First-principles data

Q: What does rev-vdW-DF2 give for VMo2TaS8 in P3m1, #156?
A: The volume is 18.1 Å³ per atom.

Task: estimate the HSE result for chalcopyrite AgAlSe2 in I-42d (-1.6% uniaxial strain along [110]).
Answer: volume 24.6 Å³ per atom
In the lab, unstrained AgAlSe2 (I-42d) shows a volume of 23.83 Å³/atom (diffraction).